DFT results

Crystal, Symmetry, Method, Formation energy [eV per atom], lab value
Mg6Ni2Sn, #71, DFT-r2SCAN, -0.11, -
Sb(SO4)F3, #19, r2SCAN+rVV10, -1.80, -
Ca2SnSbN, #123, DFT-r2SCAN, -0.76, -
Fr2NiO2, I4/mmm, r2SCAN+U+rVV10, -1.19, -
Gd2Sc2Ge2O, I4/mmm, DFT-r2SCAN, -1.65, -
Bi(NO3)3, P21/c, r2SCAN+rVV10, -0.54, -
LuAuIn, P-62m, DFT-r2SCAN, -0.80, -
YMnF7, P21/c, r2SCAN+U, -3.41, -
C15H13ClN2O, #4, r2SCAN+rVV10, -0.09, -
Ta4MoOSe9, #160, r2SCAN+rVV10, -1.00, -
AuCd3, #185, DFT-r2SCAN, -0.17, -
Ag2Pb3Se4, #12, r2SCAN+rVV10, -0.45, -
HfFeAl, #189, DFT-r2SCAN, -0.28, -
NaInSn2I6, R3, r2SCAN+rVV10, -0.66, -
Nb3Zn3C, Fd-3m, DFT-r2SCAN, -0.41, -
ThRuAl, Pnma, DFT-r2SCAN, -0.68, -
Fe2As3Te, #6, DFT-r2SCAN, -0.07, -
Li2VO2F2, #8, r2SCAN+U, -2.84, -
LaPO4, #62, DFT-r2SCAN, -3.24, "LaPO4 (P21/c): formation enthalpy = -1994 kJ/mol, or -3.445 eV/atom (powder, 298 K, oxide melt solution calorimetry)"
BaCu3Zn2, Cmcm, DFT-r2SCAN, -0.14, -
YNiSiN, #129, DFT-r2SCAN, -1.25, -
Cu7Ag3, #123, DFT-r2SCAN, 0.05, -
Y4PtIn, F-43m, DFT-r2SCAN, -0.76, -
LuZnPO, #166, DFT-r2SCAN, -2.03, -